tetragonal Al1 Fe1 O4 [I41md, tetragonal], (110) surface plane, film thickness 8.7 Å | HSEsol (remark: not the ground state) | largest on-site spin moment 2.643 μB
orthorhombic manganese tungstate [Cmcm, orthorhombic] | r²SCAN+rVV10 (remark: not the ground state) | largest on-site spin moment 4.308 μB; vs experiment: MnWO4 (wolframite, monoclinic P2/c): ordered moment 4.5 μB (for Mn, 9 K, neutron diffraction)
trigonal Ba1 Fe1 O6 Te1 [P312, trigonal], (11-20) surface plane, film thickness 10.2 Å | HLE16 | largest on-site spin moment 3.505 μB
zircon-type gadolinium vanadate | PBEsol+SOC | largest on-site spin moment 6.743 μB | maximum absolute local orbital moment 0.013 μB
NdTlSe2 [R-3m] | r2SCAN (remark: not the ground state) | largest on-site spin moment 2.724 μB
C54 RuAl2, Ca on the Ru site, 1 of 8 replaced | LDA | largest on-site spin moment 0.000 μB
rhombohedral Au1 Co1 S2 [R-3m, rhombohedral], (10-10) surface plane, film thickness 4.8 Å | PBEsol | largest on-site spin moment 0.819 μB
orthorhombic Cl1 Er1 O3 Se1 [Pnma, orthorhombic], (010) surface plane, film thickness 10.4 Å | HSE06 | largest on-site spin moment 2.957 μB
rhombohedral O6 Sc1 Ti2 V1 [R3, rhombohedral] | HSE03 (remark: doubtful) | largest on-site spin moment 2.428 μB
trigonal Cd2 Eu1 Sb2 [P-3m1, trigonal], (0001) surface plane, film thickness 7.4 Å | r2SCAN | largest on-site spin moment 6.587 μB
orthorhombic In1 Mo1 O4 [Cmmm, orthorhombic] | vdW-DF-C09 | largest on-site spin moment 0.843 μB
cubic Br6 K2 V1 [Fm-3m, cubic] | HSE06 | largest on-site spin moment 1.144 μB
hexagonal CsVCl3 [P63/mmc] | PBEsol (remark: not the ground state) | largest on-site spin moment 2.009 μB; vs experiment: ordered moment 1.97 μB (for V, extrapolated to 0 K, by neutron scattering)
monoclinic Ca1 Cl4 Mn1 [P2/m, monoclinic], sheet, thickness 1 layer | LDA | largest on-site spin moment 4.792 μB
PbFCl-type NdSeF | r2SCAN | largest on-site spin moment 3.068 μB
trigonal Ca1 I6 Mn2 [P-31m, trigonal] | rVV10 | largest on-site spin moment 4.533 μB
triclinic Cu1 Gd3 O6 [P-1, triclinic], (110) surface plane, film thickness 11.8 Å | r2SCAN | largest on-site spin moment 6.908 μB
orthorhombic Eu3 Ga1 O6 [Cmc21, orthorhombic] | MS1 | largest on-site spin moment 5.988 μB
trigonal Bi1 Cl6 Cs1 Mn1 [P312, trigonal] | AM05 | largest on-site spin moment 4.511 μB
cubic O3 Rb1 U1 [Pm-3m, cubic] | r2SCAN | largest on-site spin moment 0.889 μB; vs experiment: ordered moment 0.2 μB (for U, low-temperature neutron powder diffraction)
MnPt3O8, neutral Pt vacancy in a sheet, 36-atom cell | HSE06 (remark: not the ground state; doubtful) | largest on-site spin moment 2.931 μB
rhombohedral Fe3 Mg2 P1 [R-3m, rhombohedral] | HSE06 (remark: not the ground state) | largest on-site spin moment 2.756 μB
3R-silver indium oxide, Cd on the In site, 1 of 7 replaced | r²SCAN+D4 | largest on-site spin moment 0.074 μB
CaSc4NiO8 [R3m] | r2SCAN | largest on-site spin moment 1.667 μB
rhombohedral Bi1 In1 Mn2 O6 [R3, rhombohedral], Co on the Mn site (site 1 of 2), 1 of 8 replaced | r²SCAN+rVV10 | largest on-site spin moment 3.832 μB
tetragonal Ge1 O4 V1 [I41md, tetragonal], (110) surface plane, film thickness 8.9 Å | LDA+U | largest on-site spin moment 1.046 μB
monoclinic Br4 Cl2 Re1 Tl2 [C2/m, monoclinic] | SCAN+rVV10 (remark: not the ground state) | largest on-site spin moment 2.391 μB
monoclinic Ag1 F11 Fe1 Zr2 [C2/m, monoclinic] | r2SCAN | largest on-site spin moment 3.580 μB
rhombohedral Gd1 Te2 Tl1 [R-3m, rhombohedral] | PBEsol+SOC | largest on-site spin moment 6.713 μB | maximum absolute local orbital moment 0.108 μB
rhombohedral Ag1 Bi2 O6 Ru1 [R3, rhombohedral] | r2SCAN | largest on-site spin moment 1.643 μB
rhombohedral C2 Mg1 Mn1 O6 [R-3, rhombohedral] | WC | largest on-site spin moment 4.197 μB
MnNbO4 [I-4m2], (100) surface, 3.9 Å film | AM05 | largest on-site spin moment 3.603 μB